{"formula": "monoclinic B3KO5", "sg": "Cm", "xc": "r2SCAN+rVV10", "static dielectric constant": 4}
{"formula": "Hf2SeS", "sg": "P-6m2", "xc": "r²SCAN", "volume [Å³/atom]": 18}
{"formula": "phenakite (Be2O4Si)", "xc": "r²SCAN", "volume [Å³/atom]": 9, "measured": "volume 8.75 Å³/atom (298 K, diffraction)"}
{"formula": "CaPtSi", "sg": "Pnma", "xc": "r²SCAN", "density [g/cm³]": 7.82, "energy above competing phases [meV/atom]": 61, "cohesive energy [eV/atom]": 5.15, "states at Fermi level [per eV per atom]": 0.45}
{"formula": "rhombohedral Cl6NbTl", "sg": "R-3", "xc": "r2SCAN+rVV10", "density [g/cm³]": 4.08, "energy above competing phases [meV/atom]": 10, "cohesive energy [eV/atom]": 3.65}
{"formula": "trigonal Li2PbSe2", "sg": "P-3m1", "xc": "r2SCAN+rVV10", "formation energy [eV/atom]": -1.1}
{"formula": "trigonal F6Na2Ni", "sg": "P321", "xc": "r²SCAN", "formation energy [eV/atom]": -2.4}
{"formula": "KPd2Se3", "sg": "P-3m1", "xc": "optB86b-vdW", "magnetic moment [μB/atom]": 0.0}